First-principles data

Mn1 O7 Sb2 Zn1 (C2) (+1.6% strain applied along the [010] axis) was studied in HSEsol, where its largest spin moment on one atom equals 4.570 μB. Within PBEsol, PdNi2 (Immm) (spins alternating (010) planes) is found to have a largest spin moment on one atom of 0.004 μB. B1 Fe2 Ti4 (Fd3̄m) was studied in PBE, where its largest spin moment on one atom equals 1.330 μB. Within r2SCAN, Cr1 Nb1 O6 Sb1 (P321) is found to have a largest spin moment on one atom of 3.610 μB. Within PBE, B12 La8 Ni5 (C2/m) is found to have a largest spin moment on one atom of 0.000 μB. Within r2SCAN, KNaNiF4 (Fmm2) is found to have a largest spin moment on one atom of 1.703 μB. Within PBE, Rb2MnS2 (Ibam) (remark: not the ground state) is found to have a largest spin moment on one atom of 4.075 μB. Experimentally, LiMnPO4 (Pnma) has an ordered moment of 4.29 μB (for Mn). Within LAK, LMP (LiMnPO₄) (I4̄) is found to have a largest spin moment on one atom of 4.505 μB. Within PBE, Co1 Cu1 Li4 O4 (P2/m) is found to have a largest spin moment on one atom of 0.978 μB. Co1 F4 Fe1 (Cmmm) was studied in PBEsol+U, where its largest spin moment on one atom equals 3.428 μB. Within PBE+U, Ca3CrGaO6 (R-3c) is found to have a largest spin moment on one atom of 2.950 μB. Measurements on BaMoP2O8 (C2/m) find an ordered moment of 1.42 μB (for Mo, with a calculated covalent form factor, at 1.5 K, by neutron diffraction, on a powder). yavapaiite-type BaMoP₂O₈ (+1% strain applied along the [001] axis) was studied in PBEsol, where its largest spin moment on one atom equals 1.667 μB, its energy relative to the unstrained cell equals 0.250 meV/atom and its uniaxial stress, positive in tension equals 0.805 GPa. Cr3 F10 Tl1 (Fm3̄m) was studied in PBE+U, where its largest spin moment on one atom equals 3.000 μB. In experiments on unstrained CsMnI3 (P63/mmc), the ordered moment is 3.7 μB (for Mn, at a low temperature, by neutron scattering). Within LDA, cesium manganese iodide (CsMnI₃) (P6₃/mmc) ((0001)-plane biaxial strain: +3%) is found to have a largest spin moment on one atom of 4.701 μB. Within PBE, Ca3 Co2 P4 Zn2 (P3̄m1) is found to have a largest spin moment on one atom of 0.390 μB. Fe2 Ge2 Lu1 Mn2 (P2₁2₁2) was studied in PBE, where its largest spin moment on one atom equals 2.340 μB. Within PBEsol, Hf1 O8 Ti2 V1 (Pmmm) is found to have a largest spin moment on one atom of 0.989 μB. Within TASK, antifluorite K2ReBr6 (Fm-3m) (+2.4% biaxial strain in the (001) plane) (remark: not the ground state) is found to have a largest spin moment on one atom of 2.547 μB. C1 N7 Ti4 V4 (Amm2) was studied in PBE (remark: doubtful), where its largest spin moment on one atom equals 0.826 μB. Within vdW-DF-C09, Br1 I1 Ni1 (R3m) ((0001)-plane biaxial strain: +3%) is found to have a largest spin moment on one atom of 1.283 μB. Within r2SCAN, Fe2 K2 O7 Zn4 (P4₂/mnm) is found to have a largest spin moment on one atom of 3.520 μB. Measurements on CuV2O6 (P-1) find an ordered moment of 0.72 μB (for Cu, assuming one of two possible magnetic structures, extrapolated to 0 K, by neutron diffraction, on a powder). copper metavanadate (CuV₂O₆) (P1̄) ((010)-plane biaxial strain: +1.5%) was studied in PBE+rVV10L, where its largest spin moment on one atom equals 0.559 μB. Experimentally, unstrained MnO2 (rutile, P42/mnm) has an ordered moment of 2.34 μB (for Mn, neutron scattering). Within PBE+U, ramsdellite manganese dioxide ((001)-plane biaxial strain: +3%) is found to have a largest spin moment on one atom of 2.953 μB. Hf1 Se4 V1 (Cmmm) was studied in HSE06, where its largest spin moment on one atom equals 1.785 μB.